Simulation summary

Within DFT (PBEsol), Mn6GaBi [P-6m2, #187] (+1.6% uniaxial strain along [0001]) is found to have a computed band gap of 0.00 eV.
Within DFT (PBEsol), dimolybdenum carbide (Mo2C) [Fd-3m, #227] (on the lattice of Ti2C) is found to have a nearest-neighbor distance averaged over all atoms of 2.138 Å and an average distance from the Mo site to its 3 nearest neighbors of 2.138 Å.
zinc-blende SiGe [F-43m] (-0.8% biaxial strain in the (110) plane) was studied in PET-MAD-S 1.6 (machine-learned potential), where its lowest optical phonon frequency at Γ (imaginary shown as negative) equals 413.2 cm⁻¹.
PbS [Fm-3m] (on the lattice of PbSe) was studied in DFT (PBE), where its Poisson's ratio (Hill) equals 0.204, its polycrystalline longitudinal sound velocity equals 3.158 km s⁻¹, its isotropic aggregate V_S equals 1.926 km s⁻¹ and its Debye temperature from elastic constants equals 204.2 K. Measurements on unstrained PbS (Fm-3m) find a Poisson's ratio of 0.27 (polycrystal, PECS sintered), a transverse speed of sound of 1900 m/s, or 1.9 km/s (300 K, ultrasonic pulse-echo) and a Debye temperature of 220 K (calorimetric, average over 20-260 K). Measurements on unstrained PbS (NaCl type, Fm-3m) find a longitudinal speed of sound of 3460 m/s, or 3.46 km/s.
Within PET-OMAD-S (machine-learned potential), Hf2ZrTiN4 [P2/m, #10] (+1% biaxial strain in the (001) plane) is found to have a strain energy per atom of 2.795 meV per atom and a mean in-plane stress (negative in compression) of 4.039 GPa.
rock-salt rubidium iodide was studied in DFT (PBE), where its mean atomic volume equals 52.6 Å3/atom. As measured, it has a volume of 49.21 Å³/atom (diffraction).
Ca2O [R-3m, #166] was studied in PBE+D3(BJ), where its mean atomic volume equals 21.0 Å3/atom.
Within DFT (PBE), Ce2ZnZrO6 [Fm-3m, #225] is found to have a formation energy from the elements of -2.69 eV/atom.
Pb4S3Se [Pm, #6] was studied in PET-OMAD-S (machine-learned potential) (remark: doubtful), where its isotropic shear modulus μ (Hill approximation) equals 24.61 GPa, its VRH-averaged elastic modulus E equals 63.96 GPa, its Poisson's ratio (Hill) equals 0.300, its polycrystalline longitudinal sound velocity equals 3.302 km s⁻¹, its isotropic aggregate V_S equals 1.766 km s⁻¹ and its Debye temperature from elastic constants equals 197.2 K.
Pb2SSe [R-3m, #166] (at 1.5 GPa) was studied in PET-OMat-S (machine-learned potential) (remark: without LO-TO splitting), where its maximum zone-center phonon frequency (no LO-TO splitting) equals 190 cm⁻¹.
silver bismuth tetraiodide (AgBiI4) [Imma, #74] (+3% shear strain between [100] and [001]) was studied in vdW-DF (remark: doubtful), where its average electron effective mass equals 0.45 m_0.
Within r2SCAN+rVV10, RuSi2 [Fm-3m, #225] is found to have a computed band gap of 0.00 eV.
Within DFT (PBEsol), berlinite-type gallium phosphate is found to have a mean atomic volume of 13.0 Å3/atom. As measured, GaPO4 (P3121) has a volume of 12.74 Å³/atom (293 K, diffraction).
SnSrTi2O6 [P4/mmm] was studied in MACE-MPA-0 (machine-learned potential), where its bulk modulus K equals 179 GPa.
Within DFT (PBEsol), ZnS [P63mc] (+3% biaxial strain in the (0001) plane) is found to have an a of 3.900 Å, a unit-cell edge length c of 42.49 Å, a crystal density of 4.048 g/cm^3, a nearest-neighbor distance averaged over all atoms of 2.327 Å, a shortest bond length from Zn to its first coordination sphere of 2.326 Å and a d_max from Zn to its first coordination shell of 2.362 Å. As measured, unstrained ZnS (phase not stated) has a density of 4.09 g/cm³ (300 K).
Within MACE-MPA-0 (machine-learned potential), SnTiO3 [Amm2, #38] is found to have a mean atomic volume of 13.7 Å3/atom.
Within DFT (PBEsol), iron chromite (FeCr2O4) [Fd-3m, #227] (+2% biaxial strain in the (001) plane) is found to have a computed band gap of 0.00 eV. Experimentally, unstrained FeCr2O4 (Fddd) has a band gap of 2.5 eV (single crystal, 10 K, optical conductivity onset from reflectivity).
GaAl2BP4 [Pm, #6] (+2% biaxial strain in the (001) plane, other dimensions held) was studied in DFT (PBE), where its strain energy per atom equals 8.933 meV per atom and its mean in-plane stress (negative in compression) equals 3.799 GPa.
Within EAM (force field), AgCu2Al [P-6m2, #187] is found to have an elastic stiffness constant C44 of 23.43 GPa, a Poisson's ratio (Hill) of 0.378, a polycrystalline longitudinal sound velocity of 4.367 km s⁻¹, an isotropic aggregate V_S of 1.937 km s⁻¹ and a Debye temperature from elastic constants of 266.1 K.
Within DFT (PBEsol), CsSbP2O8 [P-3, #147] (+1.6% uniaxial strain along [0001], other dimensions held) is found to have a lowest optical phonon frequency at Γ (imaginary shown as negative) of 48.66 cm⁻¹, an average electronic part of the relative permittivity of 2.795, an orientationally averaged refractive index in the long-wavelength limit of 1.672 and a refractive index difference n_e − n_o of 0.002.
CdCu3SnSiO8 [R3m, #160] was studied in DFT (PBEsol), where its formation energy from the elements equals -1.20 eV/atom.
Within PBE+U, a sheet of NiCl2 is found to have a lowest optical phonon frequency at Γ (imaginary shown as negative) of 152.3 cm⁻¹.
orthorhombic ZnGeN2 [Pna21] (+3% biaxial strain in the (001) plane) was studied in DFT (PBE), where its average electron effective mass equals 0.16 m_0.
stishovite (SiO2) [P42/mnm] (+3% uniaxial strain along [100]) was studied in PBE+D2, where its computed band gap equals 5.31 eV. In experiments on unstrained SiO2 (P42/mnm), the optical gap is 8.75 eV (single crystal, 290 K, optical absorption threshold).
Ta2ZrN3 [P-6m2, #187] was studied in PET-OMat-S (machine-learned potential) (remark: without LO-TO splitting), where its maximum zone-center phonon frequency (no LO-TO splitting) equals 474 cm⁻¹.
Within GLLB-SC, Mg3HgS2Se2 [Cm, #8] (on the lattice of Cd3HgS2Se2) is found to have a computed minimum vertical band gap of 2.344 eV.
Ta2MoC3 [I4/mmm] was studied in PET-OMat-S (machine-learned potential), where its bulk modulus K equals 306 GPa.
Gd5Fe2B6 [R-3m, #166] was studied in PBE+U, where its mean atomic volume equals 15.5 Å3/atom.
NiRu2 [P-3m1, #164] was studied in DFT (PBEsol), where its formation energy from the elements equals 0.16 eV/atom.
YTiFe4 [F-43m] was studied in DFT (PBEsol) (remark: doubtful), where its D(E) averaged from about 0.2 eV below to about 0.2 eV above E_F equals 0.805 states/eV per atom, its near-E_F spin polarization equals 15.35 % and its maximum local spin moment equals 1.823 Bohr magnetons.
AgCo2Ni [I4/mmm, #139] was studied in EAM (force field), where its mean atomic volume equals 12.9 Å3/atom.
Within SevenNet-0 (machine-learned potential), NbMoGa10 [R-3, #148] is found to have a formation energy from the elements of -0.16 eV/atom.